{"compound": "MnCo", "space_group": "Amm2", "method": "vdW-DF-C09", "density of electronic states g(E) within roughly 0.4 eV on either side of the Fermi level [states/eV per atom]": 1.318, "highest spin magnetic moment among all atomic sites [μ_B]": 0.247}
{"compound": "Li2PbNb2O7", "space_group": "I4/mmm", "method": "PBE", "calculated band gap Eg [eV]": 1.60}
{"compound": "Al2 Ba3 Si2", "space_group": "Immm, No. 71", "system": "-3% biaxial strain parallel to (100)", "method": "r2SCAN", "volume per atom [Å3/atom]": 30.0, "expt.": "unstrained Al2 Ba3 Si2 (Immm): volume = 29.86 Å³/atom (diffraction)"}
{"compound": "ordered TiTa0.5Nb0.5W2", "space_group": "P2/m, No. 10", "system": "+0.75% uniaxial deformation along [100]", "method": "PBEsol", "lattice constant a [Å]": 2.791, "lattice parameter b [Å]": 8.945, "lattice constant c [Å]": 5.242, "calculated density [g cm⁻³]": 14.23, "average distance from each atom to its closest neighbor [Å]": 2.727, "smallest first-neighbour distance of titanium [Å]": 2.738}
{"compound": "Ga2TeSe", "space_group": "P-6m2", "system": "at 1 GPa", "method": "PBE+D3(BJ)", "remark": "doubtful: the gap is so narrow that the bands may be crossed or inverted", "calculated band gap Eg [eV]": 0.09, "expt.": "GaTe0.5Se0.5 (alloy, monoclinic, C2/m): band gap = 1.8 eV (nanostructure, photoluminescence)"}
{"compound": "rock-salt RbBr", "space_group": "Fm-3m", "method": "PBEsol", "mean clamped-ion dielectric constant": 2.589, "direction-averaged n(0)": 1.609, "extraordinary minus ordinary refractive index": 0.000, "expt.": "electronic permittivity = 2.34 (NaCl type), refractive index = 1.525 (at 10000 nm)"}
{"compound": "Ge1 O7 Sc2 Si1", "space_group": "Cm, No. 8", "method": "PBE", "smallest first-neighbour distance of oxygen [Å]": 1.618, "first-shell O bond distance (max.) [Å]": 1.768}
{"compound": "Si11C", "space_group": "Pm", "method": "r2SCAN", "lattice constant a [Å]": 6.456, "lattice parameter b [Å]": 3.721, "lattice constant c [Å]": 9.130, "calculated density [g cm⁻³]": 2.430, "average distance from each atom to its closest neighbor [Å]": 2.201, "angle between the a and c axes of the conventional cell [°]": 90.05}
{"compound": "Zr2CoNiSi4", "space_group": "Pm", "system": "+1.5% biaxial strain in the (001) plane, other dimensions held", "method": "PBEsol", "average distance from each atom to its closest neighbor [Å]": 2.406, "smallest first-neighbour distance of nickel [Å]": 2.301, "first-shell Ni bond distance (max.) [Å]": 2.664}
{"compound": "pyrite-type RuS2", "method": "r2SCAN", "lowest zone-center optical phonon frequency (negative if imaginary) [cm-1]": 176.1}
{"compound": "As1 In6 P5", "space_group": "Cm, No. 8", "method": "PBE", "calculated lowest direct band-gap energy E_dir [eV]": 0.259}
{"compound": "Ru4GeSi3", "space_group": "R3", "system": "+2% biaxial strain in the (0001) plane, other dimensions held", "method": "PET-OMAD-S (machine-learned potential)", "total energy per atom referenced to zero strain [meV/atom]": 14.40, "⟨σ∥⟩ (tension positive) [GPa]": 8.385}